DFT results

chalcopyrite magnesium silicon nitride, at 5 GPa | r²SCAN0 | computed smallest valence-to-conduction band gap at the same k-point 6.062 eV; vs experiment: MgSiN2 (Pna21): smallest direct gap = 6.35 eV (film, optical transmittance)
TiGeO4 [I-4m2], -3.6% biaxial strain in the (110) plane | HSE | computed smallest valence-to-conduction band gap at the same k-point 4.237 eV | strain energy per atom 26.24 meV per atom | mean in-plane normal stress in the tension-positive convention -10.93 GPa
Zn2HgCd5S8 [P3m1, trigonal], on the lattice of Cd5HgZn2Se8 | r²SCAN | computed smallest valence-to-conduction band gap at the same k-point 0.891 eV
scheelite-type yttrium orthovanadate, -3% biaxial strain in the (100) plane, other dimensions held | r²SCAN | computed smallest valence-to-conduction band gap at the same k-point 3.182 eV; vs experiment: unstrained YVO4 (I41/amd): band gap = 3.8 eV